First-principles data

formula, method, remark, calculated minimum vertical band gap [eV], experiment
B20 RuGe, PBEsol, doubtful: the gap is so narrow that the bands may be crossed or inverted, 0.252, "band gap 0.15 eV (B20 cubic, ceramic, electrical resistivity)"